{"formula": "In4Ga3Sb7", "sg": "I-4m2", "case": "neutral Ga self-interstitial, 28-atom supercell, referenced to the pure elements", "xc": "LDA", "remark": "doubtful: it includes the strain energy of another functional's geometry", "defect formation energy [eV]": 1.32}
{"formula": "PtPd3Ni4", "sg": "C2/m", "xc": "BEEF-vdW", "remark": "doubtful: the average over energy may be far from the value at the Fermi level itself, and can even change the other way", "spin polarisation near the Fermi level [%]": -57.03}
{"formula": "Ti6CBi2(101)", "sg": "I4/mmm", "case": "14.5 Å thin film", "xc": "SOGGA", "remark": "doubtful: it includes the strain energy of another functional's geometry", "surface energy σ [J/m2]": 1.40}
{"formula": "YbCuPbSe3", "sg": "Cmcm", "xc": "HSE06", "electronic density of states near the Fermi level (within about 0.4 eV) [states/eV per atom]": 0.596}
{"formula": "Ba2SiSe5", "sg": "Cm", "xc": "HSE06", "lattice parameter a [Å]": 8.672, "unit cell dimension b [Å]": 10.55, "c [Å]": 6.842}
{"formula": "La2CoRhO6(11-20)", "sg": "R-3", "case": "11.2 Å thin film", "xc": "PBEsol", "remark": "doubtful", "surface energy σ [J/m2]": 1.04}
{"formula": "Cs3H2F(100)", "sg": "I4/mmm", "case": "4.3 Å thin film", "xc": "HSE06", "surface energy σ [J/m2]": 0.17}
{"formula": "MgLa3Zn4", "sg": "R-3m", "xc": "PBEsol", "lowest Γ-point phonon frequency excluding acoustic modes (imaginary reported as negative) [cm-1]": 56.28}
{"formula": "Ba8Pd3Cu", "sg": "R-3m", "case": "neutral missing Pd atom, 24 atoms/cell", "xc": "r²SCAN+D3(BJ)-ATM+SOC", "electronic density of states near the Fermi level (within about 0.4 eV) [states/eV per atom]": 0.855}
{"formula": "SrAgVTe3", "sg": "P21/m", "case": "(100) surface, 7.6 Å film", "xc": "mBEEF", "net magnetic moment μ [μB/atom]": 0.33}
{"formula": "Tl2HgSiTe4", "sg": "I-42m", "xc": "PBEsol", "elastic modulus C33 [GPa]": 55.86, "elastic modulus C44 [GPa]": 11.39, "Voigt-Reuss-Hill Poisson ratio ν_VRH": 0.316, "polycrystalline P-wave velocity [km/s]": 2.309, "v_t (polycrystal) [km/s]": 1.199, "Debye temperature derived from elastic moduli [K]": 128.2}
{"formula": "MoBiF6(10-10)", "sg": "R-3", "case": "4.9 Å thin film", "xc": "HISS", "net magnetic moment μ [μB/atom]": 0.38}
{"formula": "PdSeO3", "sg": "P21/m", "xc": "rev-vdW-DF2", "VRH shear modulus G [GPa]": 14.52, "E_Hill [GPa]": 37.32, "Voigt-Reuss-Hill Poisson ratio ν_VRH": 0.285}
{"formula": "K5CuSb2", "sg": "R-3m", "xc": "r2SCAN", "V/N [Å3/atom]": 35.8}
{"formula": "Sc4Ru7Ge6", "sg": "Im-3m", "xc": "vdW-DF3-opt1", "electronic density of states near the Fermi level (within about 0.4 eV) [states/eV per atom]": 0.751}
{"formula": "La2Rh3Ge", "sg": "P63/mmc", "case": "neutral Ge vacancy, 36-atom cell, from the pure elements", "xc": "SevenNet-0 (machine-learned potential)", "defect formation energy [eV]": 2.90}
{"formula": "Ca2Ir2InSn3", "sg": "Cm", "case": "neutral Sn self-interstitial, 32 atoms/cell", "xc": "r2SCAN", "electronic density of states near the Fermi level (within about 0.4 eV) [states/eV per atom]": 0.335}
{"formula": "Cd2Sn2P3Sb", "sg": "C2", "case": "Si at the P position (site 2 of 2), substituted fraction x = 1/12", "xc": "BEEF-vdW", "energy of substitution [eV]": 1.27}
{"formula": "K2HfH2F4", "sg": "Amm2", "xc": "LDA", "remark": "doubtful: the cell and its end members may not have kept one structure", "mixing enthalpy with respect to P-62m K2HfH6 and P-62m K2HfF6 [meV per atom]": 5.966}
{"formula": "PbCdBr2I2", "sg": "C2/m", "case": "sheet, 3 layers", "xc": "HSE06+D3(BJ)", "ionisation energy [eV]": 6.98}
{"formula": "IrBi3O7", "sg": "Cmcm", "case": "N at the O position (site 2 of 4), substituted fraction x = 1/28", "xc": "HSE06", "electronic density of states near the Fermi level (within about 0.4 eV) [states/eV per atom]": 0.176}
{"formula": "BaHfSe3", "sg": "P-1", "xc": "SCAN+rVV10", "remark": "doubtful: it includes the strain energy of another functional's geometry", "formation energy from the elements [eV/atom]": -1.84}
{"formula": "Ba3CuIn", "sg": "C2/m", "xc": "r2SCAN", "electronic density of states near the Fermi level (within about 0.4 eV) [states/eV per atom]": 0.993}
{"formula": "Nb2W2Mo", "sg": "Fmm2", "case": "(010) surface, 6.8 Å film", "xc": "PBEsol", "surface energy σ [J/m2]": 3.10}
{"formula": "Mg2Zr3O8", "sg": "C2/m", "xc": "r2SCAN", "lattice parameter a [Å]": 9.978, "unit cell dimension b [Å]": 6.271, "c [Å]": 5.467}
{"formula": "Fr2NaFeCl6(110)", "sg": "Fm-3m", "case": "14.6 Å thin film", "xc": "PBEsol", "electron affinity χ [eV]": 5.65}
{"formula": "BaZrN2(100)", "sg": "P4/nmm", "case": "10.3 Å thin film", "xc": "HSE06", "computed smallest direct gap [eV]": 2.019, "experiment": "bulk BaZrN2 (P4/nmm): smallest direct gap = 1.99 eV (298 K, diffuse reflectance)"}
{"formula": "Au3SbBi2", "case": "thin film exposing the (100) face, ~14 Å thick ({11-20} of the parent hexagonal lattice), outermost Bi replaced by As", "xc": "HISS", "computed bandgap [eV]": 0.00}
{"formula": "Sc5Bi", "sg": "Cmmm", "case": "(100) surface, 8.9 Å film", "xc": "r²SCAN+SOC", "electronic density of states near the Fermi level (within about 0.2 eV) [states/eV per atom]": 1.627}
{"formula": "Hg2Zn3S4Se", "sg": "Cm", "case": "(010) surface, 3.9 Å film", "xc": "vdW-DF-cx", "electron affinity χ [eV]": 3.32}
{"formula": "Mg2Pt6B", "sg": "P4/mmm", "case": "neutral Pt self-interstitial, 36-atom supercell, referenced to the pure elements", "xc": "r²SCAN+SOC", "defect formation energy [eV]": 2.18}
{"formula": "SrCu2SnSb2", "sg": "P-3m1", "case": "Ge at the Sb position, substituted fraction x = 1/8", "xc": "AM05", "remark": "doubtful: it includes the strain energy of another functional's geometry", "energy of substitution [eV]": 0.47}